Simulation summary

Calculations on α-Ca with GGA-PBE yield a lattice constant a of 5.527 Å, a density of 1.577 g cm⁻³, a mean nearest-neighbour distance of 3.908 Å, a shortest Ca–X distance (X in the first shell) of 3.908 Å and a longest center-to-vertex distance in the Ca coordination polyhedron of 3.908 Å. In experiments on it, a = 5.582 Å (face-centered cubic, 298 K) and the density is 1.54 g/cm³ (cubic).

Calculations on Ge8S3Se2Te3 (C2/m) (at 6 GPa) with r²SCAN yield a lattice constant a of 25.69 Å, a cell length b of 3.907 Å, a unit-cell parameter c of 6.692 Å, a density of 6.049 g cm⁻³, a mean nearest-neighbour distance of 2.699 Å and a shortest Te–X distance (X in the first shell) of 2.837 Å.

Calculations on LaAg3Si2 (P6/mmm) with GGA-PBEsol yield a lattice constant a of 5.711 Å, a unit-cell parameter c of 4.045 Å, a density of 7.538 g cm⁻³ and a mean nearest-neighbour distance of 2.724 Å.

With GGA-PBEsol, we obtain for CaAgO2 (Cmme) (+1.2% uniaxial deformation along [001]) a lattice constant a of 6.793 Å, a cell length b of 9.027 Å, a unit-cell parameter c of 3.434 Å, a density of 5.676 g cm⁻³, a mean nearest-neighbour distance of 2.188 Å and a shortest Ag–X distance (X in the first shell) of 2.093 Å.

With GGA-PBEsol, we obtain for YMn3Nb3Ge6 (P6mm) ((0001)-plane biaxial strain: -0.8%) a lattice constant a of 5.338 Å, a unit-cell parameter c of 8.376 Å, a density of 7.778 g cm⁻³, a mean nearest-neighbour distance of 2.556 Å, a shortest Nb–X distance (X in the first shell) of 2.669 Å and a longest center-to-vertex distance in the Nb coordination polyhedron of 2.783 Å.

Calculations on Hf3SiO8 (P2/m) (external pressure of 10 GPa) with r²SCAN yield a lattice constant a of 4.566 Å, a cell length b of 3.079 Å, a unit-cell parameter c of 9.240 Å, a density of 8.843 g cm⁻³, a mean nearest-neighbour distance of 1.925 Å and a ⟨d⟩ from the Hf site to its 6 NNs of 2.042 Å.

With GGA-PBE, we obtain for BaNiO3-type BaZrSe3 a lattice constant a of 7.234 Å, a unit-cell parameter c of 6.432 Å, a density of 5.303 g cm⁻³ and a mean nearest-neighbour distance of 2.882 Å.

With GGA-PBEsol, we obtain for ThGa (R-3m) (remark: doubtful) a lattice constant a of 3.767 Å and a unit-cell parameter c of 12.93 Å.

With PBE+U, we obtain for BaGd2PtO5 (P4/mbm) a lattice constant a of 6.683 Å and a unit-cell parameter c of 5.956 Å. In the lab, it shows a = 6.633, c = 5.89 Å (diffraction).

With GGA-PBEsol, we obtain for In4N3Cl3 (Cm) ((001)-plane biaxial strain: -1%) a lattice constant a of 14.24 Å, a cell length b of 3.744 Å, a unit-cell parameter c of 7.921 Å, a density of 4.931 g cm⁻³, a mean nearest-neighbour distance of 2.208 Å and a shortest Cl–X distance (X in the first shell) of 2.411 Å.

Calculations on InGaAlSb3 (P3m1) with GGA-PBE yield a lattice constant a of 4.497 Å, a unit-cell parameter c of 11.04 Å, a density of 4.956 g cm⁻³, a mean nearest-neighbour distance of 2.722 Å, a shortest Ga–X distance (X in the first shell) of 2.702 Å and a longest center-to-vertex distance in the Ga coordination polyhedron of 2.734 Å.

Calculations on Mg6Ho14Rh3Co (Cm) with GGA-PBE yield a lattice constant a of 16.55 Å, a cell length b of 9.601 Å, a unit-cell parameter c of 9.555 Å and a conventional unit cell angle β of 125.2 deg.

With r²SCAN, we obtain for LuAlNb2O8 (Cm) a lattice constant a of 12.74 Å, a cell length b of 3.865 Å, a unit-cell parameter c of 6.798 Å, a density of 5.341 g cm⁻³, a mean nearest-neighbour distance of 1.912 Å and a conventional unit cell angle β of 106.7 deg.

With GGA-PBE, we obtain for GeSi7C8 (P3m1) (-2.25% uniaxial deformation along [0001]) a lattice constant a of 3.120 Å, a unit-cell parameter c of 19.94 Å, a density of 3.608 g cm⁻³, a mean nearest-neighbour distance of 1.877 Å, a shortest Si–X distance (X in the first shell) of 1.866 Å and a longest center-to-vertex distance in the Si coordination polyhedron of 1.900 Å.

Calculations on NbTiO4 (P4/mmm) (-0.8% uniaxial deformation along [001]) with GGA-PBEsol yield a lattice constant a of 3.450 Å, a unit-cell parameter c of 4.831 Å, a density of 5.913 g cm⁻³, a mean nearest-neighbour distance of 2.104 Å, a shortest Nb–X distance (X in the first shell) of 2.108 Å and a longest center-to-vertex distance in the Nb coordination polyhedron of 2.108 Å.

With GGA-PBEsol, we obtain for cubic CsSnBr3 ((111)-plane biaxial strain: +1.2%) a lattice constant a of 5.770 Å, a density of 4.250 g cm⁻³, a mean nearest-neighbour distance of 3.116 Å, a shortest Br–X distance (X in the first shell) of 2.885 Å, a longest center-to-vertex distance in the Br coordination polyhedron of 2.885 Å and a (111) out-of-plane strain of -1.545 %. In the lab, unstrained CsSnBr3 (cubic perovskite, Pm-3m) shows a = 5.803 Å (300 K, powder XRD).